Computed values

GFN1-xTB (tight binding) run on Ga3Al2BP6 (P3m1) finished: elastic stiffness coefficient c44 = 36.08 GPa, ν_H = 0.285, empirical Vickers hardness estimate = 5.904 GPa, longitudinal wave speed c_L in a polycrystal = 6.457 km/s, S-wave velocity of the polycrystalline material = 3.541 km/s, Debye temperature derived from elastic moduli = 430.1 K
r2SCANh run on Mg2Si (Fm-3m) finished: computed energy band gap = 0.80 eV; vs experimental value: band gap 0.77 eV (antifluorite, 0 K)
PBEsol run on YAu2Zn3 (P6/mmm, no. 191) finished: elastic stiffness coefficient c33 = 216.3 GPa, elastic stiffness coefficient c44 = 43.67 GPa, directionally averaged bare plasma frequency = 4.663 eV, ω_p (basal plane) = 3.994 eV, Drude plasma energy ħω_p along the c axis = 5.774 eV, ⟨ρλ⟩ (orientational average) = 16.05 10⁻¹⁶ Ω m²
HSE06 run on TaWO4 (P-421m) (remark: doubtful: it includes the strain energy of another functional's geometry) finished: ΔH_f = -2.23 eV atom⁻¹
optB88-vdW run on TiWCu (I4mm, no. 107) finished: ΔH_f = 0.21 eV atom⁻¹
PBEsol run on TiWCu2Ge4 (P4mm, no. 99) (remark: doubtful) finished: intrinsic resistivity at 300 K = 118.2 μΩ·cm
PET-OMat-S (machine-learned potential) run on Cu3Si4 (I4/mmm, no. 139) (remark: doubtful: the cell is unstable against strain in DFT) finished: elastic stiffness coefficient c11 = 99.44 GPa, elastic stiffness coefficient c12 = 108.9 GPa, elastic stiffness coefficient c13 = 76.66 GPa, elastic stiffness coefficient c33 = 214.7 GPa, elastic stiffness coefficient c44 = -13.10 GPa
PBEsol run on AcAgOSe (P4/nmm), +1.5% biaxial strain in the (110) plane (remark: doubtful) finished: total (electronic + ionic) dielectric constant = 21.2
HISS run on TiNbCu4 (Immm) finished: computed energy band gap = 0.00 eV
PET-OMAD-S (machine-learned potential) run on Na2AlGaSe4 (I-4, no. 82) finished: Hill shear modulus = 10.18 GPa, isotropic Young's modulus in the Voigt–Reuss–Hill (VRH) scheme = 27.31 GPa, frequency of the highest optical mode at Γ in the computed cell = 363.5 cm-1, ν_H = 0.341, longitudinal wave speed c_L in a polycrystal = 3.393 km/s, S-wave velocity of the polycrystalline material = 1.665 km/s
HSE06 run on RbLiSnCl6 (P312), -1.6% biaxial strain in the (0001) plane finished: lowest q = 0 optical phonon frequency ν_opt (minus sign if imaginary) = 47.82 cm-1
PET-OMAD-S (machine-learned potential) run on ordered Cs0.25Rb0.75Cl2 (Cm, no. 8) finished: Hill shear modulus = 4.04 GPa, isotropic Young's modulus in the Voigt–Reuss–Hill (VRH) scheme = 11.03 GPa, ν_H = 0.364, longitudinal wave speed c_L in a polycrystal = 2.667 km/s, S-wave velocity of the polycrystalline material = 1.233 km/s, Debye temperature derived from elastic moduli = 126.4 K
HSE06 run on TiIrGe (P-6m2, no. 187), [0001] axis strained uniaxially by +1.5% finished: computed energy band gap = 0.00 eV; vs experimental value: unstrained TiIrGe (Pnma): band gap 0 eV (a metal, no gap)
PBEsol run on RbVCl3 (P63/mmc, no. 194), using the CsVCl3 cell parameters finished: net spin moment = 0.48 μB per atom
MACE-MPA-0 (machine-learned potential) run on V2NbMo (P4/mmm, no. 123), using the V2NbFe cell parameters (remark: without LO-TO splitting) finished: maximum zone-center phonon frequency (no LO-TO splitting) = 288 cm-1
HSE06 run on Zn2CdHg3O6 (P1, no. 1) (remark: doubtful: it includes the strain energy of another functional's geometry) finished: enthalpy of mixing ΔH_mix from the Cc end members ZnCd2O3 and ZnHg2O3 = -0.014 meV atom⁻¹